Calculated properties

PBE predicts that wurtzite cuprous iodide (space group P63mc) (remark: without LO-TO splitting) has an ω_max(Γ) of 136 cm-1. In experiments on CuI (F-43m), the highest zone-centre phonon is 133 cm⁻¹ (single crystal, 80 K, Raman).